[DFT-HSE06] tetragonal SrZrSb (#139), +3.6% biaxial strain in the (001) plane: average DOS within approximately ±0.2 eV of the Fermi level = 0.639 states/eV per atom
[DFT-HSE06] CuIn5 (P4/mmm) (remark: doubtful): average DOS within approximately ±0.2 eV of the Fermi level = 0.395 states/eV per atom
[DFT-PBEsol] CuCo2CrO4 (C2/m): average DOS within approximately ±0.2 eV of the Fermi level = 0.244 states/eV per atom, spin polarization around the Fermi energy = 15.38 %, highest spin moment of any atom = 3.291 Bohr magnetons
[WC] rhombohedral LiVC2O6 (#148): average DOS within approximately ±0.2 eV of the Fermi level = 0.477 states/eV per atom, spin polarization around the Fermi energy = 100 %, highest spin moment of any atom = 1.802 Bohr magnetons
[DFT-PBEsol] PbZn4S3Te2 (I4/mmm): average DOS within approximately ±0.2 eV of the Fermi level = 0.247 states/eV per atom
[PBEsol+SOC] CoPd4Al5 (P4/mmm): average DOS within approximately ±0.2 eV of the Fermi level = 0.352 states/eV per atom, highest spin moment of any atom = 0.619 Bohr magnetons, magnitude of the largest atomic orbital magnetic moment = 0.026 Bohr magnetons
[DFT-r2SCAN] cubic nickel digermanide (#225): average DOS within approximately ±0.2 eV of the Fermi level = 0.344 states/eV per atom, ⟨vF⟩ = 8.343 10⁵ m/s, isotropic shear modulus μ (Hill approximation) = 36.47 GPa, aggregate Young's modulus Y (VRH) = 99.59 GPa, elastic stiffness constant C11 = 167.7 GPa, elastic stiffness constant C12 = 100.8 GPa
[DFT-r2SCAN] monoclinic HgInPb (#12): average DOS within approximately ±0.2 eV of the Fermi level = 0.439 states/eV per atom
[vdW-DF] rhombohedral ordered GaAs0.4Sb0.6 (#160), +1.5% biaxial strain in the (0001) plane: average DOS within approximately ±0.2 eV of the Fermi level = 0.064 states/eV per atom, strain energy = 3.922 meV/atom, average in-plane normal stress (+ tensile, − compressive) = 1.338 GPa
[DFT-HSE06] tetragonal Cu5Zn4In (#123), +0.8% uniaxial strain along [110]: average DOS within approximately ±0.2 eV of the Fermi level = 0.196 states/eV per atom, strain energy = 0.281 meV/atom, σ_uniaxial (tensile > 0) = 0.855 GPa
[SOGGA] trigonal ZrTaS2Te2 (#156), -2.4% uniaxial strain along [1-100]: average DOS within approximately ±0.2 eV of the Fermi level = 0.578 states/eV per atom
[DFT (LDA)] trigonal PbNb2S6 (#162): average DOS within approximately ±0.2 eV of the Fermi level = 0.086 states/eV per atom
[DFT-HSE06] tetragonal Pd2AuSn (#123): average DOS within approximately ±0.2 eV of the Fermi level = 0.454 states/eV per atom
[DFT-r2SCAN] phi-AgIn2: average DOS within approximately ±0.2 eV of the Fermi level = 0.380 states/eV per atom
[r2SCAN-L] rhombohedral Ti2SiN (#166), on the lattice of Ti2GeN: average DOS within approximately ±0.2 eV of the Fermi level = 0.750 states/eV per atom, ⟨vF⟩ = 3.645 10⁵ m/s
[WC] rhombohedral AuAg6 (#166): average DOS within approximately ±0.2 eV of the Fermi level = 0.283 states/eV per atom
[rVV10] orthorhombic SnSeTe (#71), at 4.5 GPa: average DOS within approximately ±0.2 eV of the Fermi level = 0.312 states/eV per atom
[DFT-HSE06] tetragonal SrMg2Hg2 (#139), +2.4% biaxial strain in the (100) plane, other dimensions held: average DOS within approximately ±0.2 eV of the Fermi level = 0.504 states/eV per atom, strain energy = 8.593 meV/atom, average in-plane normal stress (+ tensile, − compressive) = 1.988 GPa
[DFT-r2SCAN] cubic BaPdZn3 (#221): average DOS within approximately ±0.2 eV of the Fermi level = 0.442 states/eV per atom, isotropic shear modulus μ (Hill approximation) = 24.50 GPa, aggregate Young's modulus Y (VRH) = 64.71 GPa, elastic stiffness constant C11 = 149.9 GPa, elastic stiffness constant C12 = 15.34 GPa, elastic stiffness constant C44 = 10.46 GPa
[AM05] La3SnO2 (I4/mmm): average DOS within approximately ±0.2 eV of the Fermi level = 0.408 states/eV per atom
[DFT-r2SCAN] tetragonal Au2CoSn (#123): average DOS within approximately ±0.2 eV of the Fermi level = 0.859 states/eV per atom, ⟨vF⟩ = 3.569 10⁵ m/s, spin polarization around the Fermi energy = -66.74 %, highest spin moment of any atom = 1.974 Bohr magnetons
[DFT-PBEsol] tetragonal CoCuAg (#107), at 8 GPa: average DOS within approximately ±0.2 eV of the Fermi level = 0.983 states/eV per atom, ⟨vF⟩ = 3.021 10⁵ m/s, spin polarization around the Fermi energy = -71.05 %, highest spin moment of any atom = 1.607 Bohr magnetons
[DFT-r2SCAN] Sr2LaWO6 (C2/m): average DOS within approximately ±0.2 eV of the Fermi level = 0.440 states/eV per atom
[LAK] Ag (Fm-3m), +1.5% biaxial strain in the (111) plane, other dimensions held: average DOS within approximately ±0.2 eV of the Fermi level = 0.278 states/eV per atom, ⟨vF⟩ = 14.43 10⁵ m/s, strain energy = 6.785 meV/atom, average in-plane normal stress (+ tensile, − compressive) = 2.280 GPa
[PBEsol+SOC] rhombohedral diyttrium carbide (#166): average DOS within approximately ±0.2 eV of the Fermi level = 0.932 states/eV per atom
[DFT (LDA)] cubic manganese (#229), at 10 GPa: average DOS within approximately ±0.2 eV of the Fermi level = 1.954 states/eV per atom, ⟨vF⟩ = 3.343 10⁵ m/s, spin polarization around the Fermi energy = 12.83 %, highest spin moment of any atom = 0.291 Bohr magnetons, enthalpy relative to the P63/mmc phase = 128.3 meV/atom [experiment: Mn (I-43m) at ambient pressure: ordered moment 0.6 μB (for Mn)]
[DFT-r2SCAN] Sb4SSe5 (C2/m), -2.4% biaxial strain in the (001) plane: average DOS within approximately ±0.2 eV of the Fermi level = 0.158 states/eV per atom, strain energy = 4.536 meV/atom, average in-plane normal stress (+ tensile, − compressive) = -1.140 GPa
[SOGGA] Co2Cu5Al (R-3m): average DOS within approximately ±0.2 eV of the Fermi level = 0.635 states/eV per atom, spin polarization around the Fermi energy = -45.40 %, highest spin moment of any atom = 1.556 Bohr magnetons
[DFT-r2SCAN] tetragonal LaRuPb (#129): average DOS within approximately ±0.2 eV of the Fermi level = 0.963 states/eV per atom
[AM05] hexagonal Ta4Ir3 (#191): average DOS within approximately ±0.2 eV of the Fermi level = 0.721 states/eV per atom
[DFT-HSE06] Nb2BiN6 (C2/m): average DOS within approximately ±0.2 eV of the Fermi level = 0.558 states/eV per atom
[DFT-PBEsol] monoclinic La2Pd4Pt2Al (#12), +3.6% uniaxial strain along [001]: average DOS within approximately ±0.2 eV of the Fermi level = 0.376 states/eV per atom, strain energy = 8.256 meV/atom, σ_uniaxial (tensile > 0) = 4.004 GPa